Computed values

HfSnS2Se2 (P3m1) (at p = 4 GPa) was studied in r2SCAN meta-GGA, where its calculated band gap equals 0.66 eV.
lithium sodium bromide (LiNaBr2) (P4/mmm) was studied in PET-OMAD-S (machine-learned potential), where its lowest optical phonon at the zone centre (negative if imaginary) equals -148.4 cm⁻¹.
Within HSE03, barium calcium titanium oxide (BaCaTi2O6) (Pmm2) (under uniaxial strain of +1.5% in the [010] direction) is found to have a calculated band gap of 3.09 eV.
TlNa2 (P6/mmm) was studied in DFT (PBEsol), where its shear modulus (Hill average) equals 7.08 GPa, its Young's modulus (Hill average) equals 18.54 GPa, its elastic constant C11 equals 28.89 GPa, its elastic constant C12 equals 11.91 GPa, its elastic constant C13 equals 3.62 GPa and its elastic constant C33 equals 52.19 GPa.
SnSiO4 (F-43m) (in the TiSiO4 lattice) was studied in DFT (PBEsol), where its calculated smallest direct gap equals 3.779 eV.
Within DFT (PBEsol), carbon dioxide (CO2) (P6_222) (at p = 3 GPa) (remark: doubtful) is found to have a hole mass (harmonic mean over directions) of 1.656 m_e.
Au2HgSiTe4 (I-42m) was studied in r²SCAN+D3(BJ), where its volume equals 30.4 Å³/atom.
Within WC, strontium gallium arsenide (SrGa2As2) (P2_1/c) (remark: doubtful: it includes the strain energy of another functional's geometry) is found to have a formation energy of -0.66 eV/atom.
Within DFT-LDA, a two-dimensional crystal of SbNbC2 (uniaxial strain εyy = +2.4%, y in-plane and ⊥ shortest lattice vector) is found to have a hole mass (harmonic mean over directions) of 0.672 m_e.
In experiments on SiO2 (phase not stated), the band gap is 9.0 eV (300 K). Within DFT (PBEsol), silica (SiO2) (I4_1/amd) (remark: doubtful) is found to have a calculated band gap of 5.88 eV.
Co3Pd intermetallic (Imm2) (under biaxial strain of -3.6% in the (010) plane) was studied in DFT (PBEsol), where its calculated band gap equals 0.00 eV.
vanadium niobium oxide (VNbO4) (I-4m2) was studied in PET-OMat-S (machine-learned potential), where its energy relative to the Pc structure equals 11.89 meV/atom.
When Ti (P6/mmm) is measured, the bulk modulus is 107 GPa (equation of state from high pressure-temperature diffraction). titanium (Ti) (P6/mmm) was studied in DFT (PBEsol), where its bulk modulus equals 120 GPa.
When In0.5Ga0.5N (alloy, wurtzite, P63mc) is measured, the band gap is 1.75 eV (film, 295 K, optical absorption). indium gallium nitride (InGaN2) (P3m1) was studied in GW (G0W0@LDA), where its calculated band gap equals 0.82 eV.
EuCd2PSb (P3m1) was studied in MACE-MPA-0 (machine-learned potential), where its formation energy equals -0.54 eV/atom.
In4NPAs2 (Pm) was studied in DFT (PBE), where its volume equals 24.9 Å³/atom.